N₃Sc₂Y (space group C2/m) was studied in PBE, where its density equals 4.857 g/cm³ and its mean distance to the nearest neighbour equals 2.311 Å. Al₃Ga₂N₈Sc₃ (space group Pm) was studied in r2SCAN, where its density equals 4.027 g/cm³, its mean distance to the nearest neighbour equals 1.934 Å, its lattice constant a equals 5.790 Å, its lattice constant b equals 3.277 Å, its lattice constant c equals 10.16 Å and its β of the conventional cell equals 90.12 °. Se₃Sn₂TaTe₃ (space group P3m1) was studied in PBE+D3(BJ), where its density equals 7.337 g/cm³, its mean distance to the nearest neighbour equals 2.765 Å, its lattice constant a equals 3.791 Å, its lattice constant c equals 18.88 Å and its mean distance from the Ta site to its 6 nearest neighbours equals 2.737 Å. L12 Rh₃Ta was studied in PBEsol, where its density equals 14.29 g/cm³, its mean distance to the nearest neighbour equals 2.720 Å, its lattice constant a equals 3.846 Å and its mean distance from the Ta site to its 12 nearest neighbours equals 2.720 Å. Measurements on Rh3Ta (Pm-3m) find a = 3.86 Å. Within PBEsol, CoIrPt₂Si₈ (space group R3m) is found to have a density of 8.062 g/cm³, a mean distance to the nearest neighbour of 2.378 Å, a lattice constant a of 3.954 Å, a lattice constant c of 39.53 Å and a mean distance from the Pt site to its 8 nearest neighbours of 2.481 Å. Within PBE, Cs₂Ge₃I₉Rb (space group P-3m1) is found to have a density of 4.417 g/cm³, a mean distance to the nearest neighbour of 3.239 Å, a lattice constant a of 8.467 Å, a lattice constant c of 10.36 Å and a mean distance from the Ge site to its 6 nearest neighbours of 2.993 Å. BiGaLi₂O₄ (space group P-3m1) was studied in r2SCAN, where its density equals 5.412 g/cm³, its mean distance to the nearest neighbour equals 1.886 Å, its lattice constant a equals 3.278 Å, its lattice constant c equals 11.75 Å and its mean distance from the Li site to its 2 nearest neighbours equals 1.774 Å. diamond (C) (uniaxially strained by -0.5% along [110]) was studied in r2SCAN, where its density equals 3.551 g/cm³, its mean distance to the nearest neighbour equals 1.537 Å, its shortest distance from C to its first shell of neighbours equals 1.537 Å, its longest distance from C to its first shell of neighbours equals 1.542 Å and its mean transverse strain equals 0.030 %. Measurements on unstrained C (diamond, Fd-3m) find a density of 3.51 g/cm³ (type IIa).